Q: What does HSE06 give for Mg2Cd3STe4 [R3m]?
A: The theoretical direct gap Eg,dir is 1.758 eV.

Task: estimate the vdW-DF2 result for AgCu4Al3(11-20) surface [P3m1] (thickness t = 6.8 Å).
Answer: density of states within about 0.2 eV of the Fermi energy 0.325 states/eV per atom

Q: What does PBEsol+DMFT give for MnCoB2(010) surface [Pmc21] (thickness t = 11.9 Å)?
A: The largest long-lived d-shell local moment in the paramagnetic state is 3.575 Bohr magnetons and the largest instantaneous d-electron local moment is 3.734 Bohr magnetons.

Task: estimate the HSE06 result for HgGeSe(11-20) surface [P3m1] (thickness t = 9.8 Å) (remark: doubtful: this k-mesh is coarse for a metal).
Answer: IP 4.8 eV

Q: What does HISS give for FrRuF6 [R-3m]?
A: The theoretical E_gap is 5.0 eV.

Task: estimate the GAM result for WPd3Cu2 [P4/mmm] (remark: doubtful: it includes the strain energy of another functional's geometry).
Answer: formation enthalpy 0.0 eV/atom

Task: estimate the r2SCAN result for Ge4Si11C [Pm].
Answer: cell parameter a 6.575 angstrom, b-axis length 3.799 angstrom and c-axis lattice parameter 12.58 angstrom

Task: estimate the HSE06 result for Zr3Pt4Si4 [Immm].
Answer: formation enthalpy -1.2 eV/atom

Q: What does r2SCAN give for YTi3Pd12 [P4/mmm]?
A: The cell parameter a is 3.945 angstrom and the c-axis lattice parameter is 15.76 angstrom.

Task: estimate the HSE06 result for a neutral interstitial Li atom (Li(i)) in CdZnIn4O8 [C2/m] (28-atom cell, chemical potentials of the pure elements) (remark: doubtful: it includes the strain energy of another functional's geometry).
Answer: energy of formation -0.6 eV

Task: estimate the PBEsol result for Fe-site Ru (RuFe) (site 2 of 3) in Fe4Co3NiB4 [Amm2] (1 in every 12 substituted).
Answer: cell parameter a 7.009 angstrom, b-axis length 4.174 angstrom, c-axis lattice parameter 7.055 angstrom, average distance from the impurity site to the 15 nearest atoms 2.483 angstrom and volume change per atom 1.232 %

Task: estimate the r2SCAN+SOC result for Ta5CN4 [P-6m2].
Answer: formation enthalpy -1.1 eV/atom

Task: estimate the HSE06 result for Pt2Pd2Sn(110) surface [C2/m] (thickness t = 10.2 Å).
Answer: WF 4.7 eV

Q: What does HISS give for CdSn5Se6(010) surface [C2/m] (thickness t = 12.5 Å)?
A: The theoretical direct gap Eg,dir is 1.499 eV.

Task: estimate the BEEF-vdW result for an atomically thin sheet of HfSbS4.
Answer: density of states within about 0.4 eV of the Fermi energy 0.262 states/eV per atom

Q: What does SevenNet-0+D3(BJ) (machine-learned potential) give for HHgOF [Pmn21]?
A: The volume is 13 Å³ per atom.
Experimentally, HHgOF (P212121) has a volume of 12.59 Å³/atom (diffraction).